Crystal; Symmetry; Case; measured; Method; Remark; Magnetic moment per atom [Bohr magnetons per atom]
NiAs-type cobalt monoantimonide; -; (11-20)-oriented surface, film 5.7 angstroms in thickness; -; r2SCAN+rVV10; doubtful; 0.31
hexagonal ScFeSi; P-62m, No. 189; -; -; OFR2; -; 0.09
tetragonal Zr3Co2Au; P4/mmm, No. 123; -; -; HSE12s; -; 0.45
rhombohedral Co4Pt2Cu; R-3m, No. 166; (11-20)-oriented surface, film 3.9 angstroms in thickness; -; PBEsol; -; 1.18
Mn2GaGe; I4mm; (110) surface, 3.8 Å film; -; r2SCAN; -; 1.88
Mn2SbVO6; P21/c; -; -; r2SCAN+rVV10; not the ground state; 1.20
tetragonal Ti2CoPd; P4/mmm, No. 123; (110)-oriented surface, film 4.0 angstroms in thickness; -; r2SCAN+rVV10; doubtful; 0.23
monoclinic NaRuPb2O6; P21/c, No. 14; (001)-oriented surface, film 16.1 angstroms in thickness; -; HSE06; -; 0.13
Ti4NiZn; P4/mmm; (110) surface, 8.4 Å film; -; LDA; -; 0.19
rhombohedral IrNi; R-3m, No. 166; (10-10)-oriented surface, film 5.3 angstroms in thickness; -; PBEsol; -; 0.18
hexagonal MoRu2Co; P-6m2, No. 187; -; -; r2SCAN+rVV10; -; 0.54
Mn3B2; P4/mbm; (101) surface, 3.8 Å film; -; HSE06; -; 1.83
rhombohedral MgCrO3; R-3, No. 148; (0001)-oriented surface, film 9.1 angstroms in thickness; -; HSE06; -; 0.40
tetragonal Co2Ni3; I4/mmm, No. 139; (110)-oriented surface, film 3.4 angstroms in thickness; -; PBEsol; -; 1.16
monoclinic Nb2VSe4; C2/m, No. 12; (010)-oriented surface, film 6.9 angstroms in thickness; -; r2SCAN; not the ground state; 0.43
yttrium(III) oxide (Y2O3); -; (001) slab, approx. thickness 13 Å, Gd instead of the outermost Y; -; HISS; -; 0.70
CaMnRuSi2; I-4m2; (100) surface, 4.0 Å film; -; HSE06; -; 0.85
monoclinic UCrO4; P21/c, No. 14; (001)-oriented surface, film 8.0 angstroms in thickness; -; r2SCAN; doubtful; 0.56
Mn2Zn5; -; (001) film, about 10 Å thick ({11-23} on the underlying hexagonal axes), with Ni for the outermost Mn; -; LDA; -; 0.55
RhNi4Cu4; I4/mmm; (110) surface, 10.7 Å film; -; HSE06; -; 0.48
hexagonal Co2PdNi; P-6m2, No. 187; (11-20)-oriented surface, film 3.8 angstroms in thickness; -; vdW-DF2; -; 1.20
tetragonal Ni5Cu; P4/mmm, No. 123; (101)-oriented surface, film 4.8 angstroms in thickness; -; PBEsol; -; 0.55
monoclinic V2Sn2S5Se3; Cm, No. 8; two-dimensional (2D) nanosheet, layer count 1; -; r2SCAN+D3(BJ); -; 0.17
trigonal PtCoGe; P3m1, No. 156; (11-20)-oriented surface, film 6.1 angstroms in thickness; -; HSE12s; -; 0.68
tetragonal NdSb2O4I; P4/mmm, No. 123; -; -; HSE06; -; 0.38
orthorhombic MnCoGe; Cmcm, No. 63; -; MnCoGe (orthorhombic TiNiSi-type, Pnma): saturation moment per atom = 1.287 μB (literature measurement); N12; -; 1.06
IrCo2Pt; P4/nmm; -; -; HSE06; doubtful: the result may owe much to the strain of another method's geometry; 1.41
tetragonal KReClF5; I4mm, No. 107; -; -; PBEsol; -; 0.25
Nb5Cr4Fe; P4/mmm; (110) surface, 8.6 Å film; -; r2SCAN; -; 0.65
monoclinic PbCuF4; C2/m, No. 12; -; -; PBEsol; -; 0.17
ferropseudobrookite (iron dititanate); -; (001)-oriented surface, film 10.0 angstroms in thickness; -; r2SCAN+rVV10; -; 0.50
monoclinic FeTa2S6; C2/m, No. 12; two-dimensional (2D) nanosheet, layer count 1; -; SCAN+rVV10; -; 0.26